| crystal | space group | system | method | remark | conduction band minimum below the vacuum level [eV] | experiment |
|---|---|---|---|---|---|---|
| HfS2 | - | free-standing 2D crystal | GGA-PBE | - | 5.09 | - |
| zinc-blende CdS | F-43m | (110) surface, 8.2 Å film | GGA-PBEsol | - | 4.33 | CdS (P63mc): electron affinity 4.5 eV (n-type) |
| rhombohedral GeSe | R3m | (11-20) surface, 21.5 Å film | HSE06@PBE | - | 4.10 | GeSe (Pnma): electron affinity 4.27 eV (ionisation energy less the band gap) |
| PAsO4 | Pnma | free-standing 2D crystal, layer number N = 1 | r2SCAN+D3(BJ) | - | 4.15 | - |
| InSb3Se3TeS2 | - | sheet | HSEsol | doubtful | 4.57 | - |
| As2S3 | P2_1/c | free-standing 2D crystal, 2L | HSE | - | 3.70 | - |
| ferruccite (NaBF4) | - | (001) face, t_film = 3.4 Å | GGA-PBEsol | - | 1.58 | - |
| WMoTe4 | Cm | sheet, 1 layer | revTPSS | - | 3.84 | - |
| As2Te3 | - | free-standing 2D crystal | LDA | - | 3.71 | - |
| Sn3ZnO4 | Pmm2 | free-standing 2D crystal, layer number N = 1 | HSE06@PBE | doubtful | 2.16 | - |
| WSSe | R3m | sheet, 3 layers | WC | doubtful | 3.40 | - |
| Ga3AsSb2(11-20) surface | P3m1 | t_film = 4.2 Å | GGA-PBE | - | 3.58 | - |
| MoSeTe | Pmn2_1 | free-standing 2D crystal, 2L | r2SCAN+D3(BJ) | doubtful | 4.96 | - |
| AgBiAsI(11-20) surface | R3m | t_film = 10.4 Å | GGA-PBE | doubtful: the cells may differ in a second way, such as a distortion that only some of them made, so their differences needn't come from the stated change | 4.34 | - |
| InGaSSe | R3m | free-standing 2D crystal, 2L | r²SCAN | doubtful | 4.29 | - |
| Sn3S4Se2 | - | free-standing 2D crystal | GGA-PBEsol | doubtful | 5.12 | - |
| In2AlAs3(010) surface | Imm2 | t_film = 18.9 Å | GGA-PBEsol | - | 4.23 | - |
| ordered Si0.5Sn0.5(110) surface | F-43m | 10.7 Å slab, dangling bonds saturated with H | HSE06@PBE | - | 3.30 | - |
| PbSiGe2(11-20) surface | P3m1 | t_film = 4.2 Å | r²SCAN | - | 4.52 | - |
| GeSi2N4(010) surface | P2_1/m | t_film = 5.9 Å | HSE06@PBE | - | 4.09 | - |
| C | - | O_C defect in a sheet, 1 out of 32 | GGA-PBEsol | - | 3.55 | - |
| MgGeAs2(010) surface | Pna2_1 | t_film = 8.4 Å | PBEsol+D3 | - | 4.19 | - |
| Na2Be2O3(001) surface | P2_1/c | t_film = 12.3 Å | r2SCAN+D3(BJ) | - | 1.16 | - |
| Sb3In2GaSe6Te3 | - | free-standing 2D crystal | HSE | doubtful | 3.98 | - |
| rhombohedral BiI3 | R-3 | free-standing 2D crystal, 2L | rev-vdW-DF2 | - | 4.14 | - |
| InTaS2Se2 | Pm | free-standing 2D crystal, 2L | r²SCAN | doubtful | 5.62 | - |
| ordered CdS0.5Se0.5(11-20) surface | P3m1 | t_film = 4.3 Å | GGA-PBE | - | 3.79 | - |
| Sr2NI(11-20) surface | R-3m | t_film = 7.9 Å | GGA-PBEsol | - | 1.89 | - |
| Cs2InAlBr4Cl2(100) surface | I4/mmm | t_film = 15.8 Å | WC | doubtful: the cells may differ in a second way, such as a distortion that only some of them made, so their differences needn't come from the stated change | 2.46 | - |
| MgSiO3(001) surface | C2/m | t_film = 16.5 Å | GGA-PBEsol | - | 3.31 | - |
| Bi2O2Se(101) surface | I4/mmm | t_film = 7.4 Å | GGA-PBEsol | - | 3.07 | - |
| CdCl2 | R-3m | free-standing 2D crystal, 2L | r2SCAN+D3(BJ) | - | 3.90 | - |